When GeP (C2/m) is measured, the band gap is 0.9 eV. When GeP (space group C2/m) is calculated with PBE+D3, the calculated band gap is 0.32 eV.
We ran DFT (PBEsol) on a (010)-oriented film of AuSe (with a thickness of about 8 Å) and found that its work function φ is 5.00 eV.
When Nb$_3$S$_8$Se$_8$W$_5$ (space group P1) is calculated with PBE+D3(BJ), the avg. distance from Nb to its 6 NNs is 2.510 Å.
When an atomically thin sheet of Hf$_3$S$_8$Ti (space group P2/m) (number of layers: 2) is calculated with PBE+D3(BJ), the energy of cleavage is 0.44 J m-2.
When the (11$\bar{2}$0) surface plane of FeLiN (space group P6$_3$mc) (film thickness 4.4 Å) is calculated with BLYP (remark: doubtful), the work function φ is 3.10 eV.
In experiments on undoped BN (phase not stated), the band gap is 6.0 eV (indirect). We ran PBE+D3 on P substituting for N in w-BN (space group P63mc) (1 in 18) and found that its calculated maximum bandgap in the neighbourhood of the Fermi energy is 4.184 eV and its calculated energy separation between the highest filled and lowest empty states is 4.184 eV.
We ran SevenNet-0+D3(BJ) (machine-learned potential) on an atomically thin sheet of Ga$_5$InTe$_6$ (space group Cm) (thickness 1 layer) and found that its energy of cleavage is 0.31 J m-2.
When the point defect P$_{\mathrm{Sn}}$ (next to 1 Si and 3 Sn) in Si$_3$Sn$_2$ (space group C2/m) (substituted fraction x = 1/12) is calculated with r2SCAN meta-GGA, the average DOS within approximately ±0.4 eV of the Fermi level is 0.152 states/eV per atom.
When the neutral point defect C$_{\mathrm{i}}$ in Hf$_3$N$_4$Ti (space group I4/mmm) (32-atom supercell, referenced to the pure elements) is calculated with SCAN (remark: doubtful: it includes the strain energy of another functional's geometry), the defect formation enthalpy ΔH$_f$ is 3.95 eV.
We ran PBE+D3(BJ) on S$_4$TiZr (space group P$\bar{3}$m1) (at a (0001) biaxial strain of +1%) and found that its lattice parameter along the a axis is 3.543 Å and its c lattice constant is 11.15 Å.
We ran r2SCAN meta-GGA on the (100) surface plane of AsGa$_5$NP$_3$ (space group Imm2) (film thickness 7.5 Å) and found that its ionization potential is 5.16 eV.
When an atomically thin sheet of Hf$_4$S$_3$Se$_4$Te is calculated with HSE06 hybrid DFT, the electron affinity χ is 4.80 eV.
We ran DFT-LDA on the point defect Hf$_{\mathrm{Y}}$ in AuCu3-type Sn$_3$Y (space group Pm$\bar{3}$m) (25% Hf substitution) (remark: doubtful) and found that its average DOS within approximately ±0.4 eV of the Fermi level is 0.518 states/eV per atom.
We ran PET-OMat-S (machine-learned potential) on ZrMoSi (space group Fmmm) (remark: without LO-TO splitting) and found that its highest Γ-point phonon frequency is 420 cm⁻¹.
We ran PW91 on an atomically thin sheet of Mo$_3$S$_4$Se$_2$ and found that its calculated band gap is 1.58 eV.
As measured, SiC (F-43m) has a = 4.36 Å (3C, 300 K). We ran DFT-LDA on 3C-SiC (space group F-43m) and found that its lattice parameter along the a axis is 4.340 Å.
When Mg$_3$N$_6$SiSn$_2$ (space group P31m) is calculated with PET-OMat-S+D3(BJ) (machine-learned potential), the G$_{Hill}$ is 66.98 GPa, the VRH-averaged elastic modulus E is 171.6 GPa, the Γ-point frequency of the computational cell's topmost phonon branch is 952.1 cm⁻¹, the mixing energy relative to MgSnN$_2$ and MgSiN$_2$ in the P3m1 structure is -34.96 meV per atom, the Poisson's ratio (Voigt–Reuss–Hill average) is 0.281 and the longitudinal wave velocity of the polycrystalline aggregate is 6.944 km/s.
We ran DFT (PBE) on the neutral point defect V$_{\mathrm{O}}$ (site 5 of 8) in Al$_3$Be$_2$GaO$_8$ (space group Pm) (42-atom simulation cell) and found that its average outward movement of the atoms coordinating the defect site is 0.045 Å and its max. displacement of host atoms is 0.240 Å.
We ran DFT (PBEsol) on the (010) surface plane of Cd$_3$HgTe$_4$ (space group Cm) (film thickness 6.9 Å) and found that its average nearest-neighbour interatomic distance is 2.768 Å, its distance between the top and bottom atomic planes of the slab is 5.006 Å and its shortest nearest-neighbor distance is 2.746 Å.
We ran DFT (PBEsol) on the (11$\bar{2}$0) surface plane of ClGePSn (space group R3m) (film thickness 5.9 Å) and found that its calculated band gap is 0.35 eV.
When the (100) surface plane of KLaO$_6$Ti$_2$ (space group I$\bar{4}$2m) (film thickness 11.1 Å) is calculated with DFT (PBE), the electron affinity χ is 3.56 eV.
When In$_3$K (space group Fm$\bar{3}$m) is calculated with PW91 (remark: doubtful), the average DOS within approximately ±0.4 eV of the Fermi level is 0.317 states/eV per atom.
When Ga$_2$SeTe (space group P3m1) is calculated with PBE+D3(BJ), the lattice parameter along the a axis is 3.938 Å, the c lattice constant is 16.15 Å, the calculated density is 5.298 g/cm3, the average nearest-neighbour interatomic distance is 2.517 Å and the average layer-to-layer distance is 8.075 Å.
When NbPS (space group Immm) is calculated with DFT (PBEsol) (remark: doubtful: the average over energy may be far from the value at the Fermi level itself, and can even change the other way), the average DOS within approximately ±0.4 eV of the Fermi level is 0.520 states/eV per atom.
We ran DFT (PBE) on a neutral H interstitial in MoCrB8 (space group C2/m) (30-atom cell) and found that its average DOS within approximately ±0.4 eV of the Fermi level is 0.127 states/eV per atom.
When HfO4Ti (Pbcn) is measured, the density is 7.21 g/cm³. When HfO$_4$Ti (space group Pmc2$_1$) is calculated with DFT (PBEsol), the calculated density is 4.391 g/cm3, the average nearest-neighbour interatomic distance is 1.890 Å, the lattice parameter along the a axis is 3.849 Å, the c lattice constant is 6.124 Å and the avg. distance from Hf to its 5 NNs is 2.009 Å.
When a neutral Sb vacancy (site 1 of 2) in In3PSb2 (space group P3m1) (24-atom cell) is calculated with DFT (PBEsol), the average DOS within approximately ±0.4 eV of the Fermi level is 0.190 states/eV per atom.
When the (101) surface plane of CuO (space group P4$_2$/mmc) (film thickness 5.1 Å) is calculated with DFT (PBE), the average nearest-neighbour interatomic distance is 1.859 Å, the distance between the top and bottom atomic planes of the slab is 3.591 Å and the shortest nearest-neighbor distance is 1.833 Å.
Experimentally, Sn (I4/mmm) has a = 3.182, c = 5.831 Å (diffraction). When bct Sn (space group I4/mmm) is calculated with DFT (PBEsol), the lattice parameter along the a axis is 3.965 Å and the c lattice constant is 3.349 Å.
We ran DFT (PBEsol) on the (101) surface of Th3Si2 (space group P4/mbm) (7.3 Å film) and found that its work function φ is 3.30 eV.
When Ga4AsSb3 (space group Cm) is calculated with r2SCAN meta-GGA, the cell volume per atom is 27.3 Å³ per atom.
We ran DFT (PBEsol) on the (001) surface plane of Mo$_2$Nb$_2$W$_3$ (space group C2/m) (film thickness 14.0 Å) and found that its average DOS within approximately ±0.2 eV of the Fermi level is 0.706 states/eV per atom.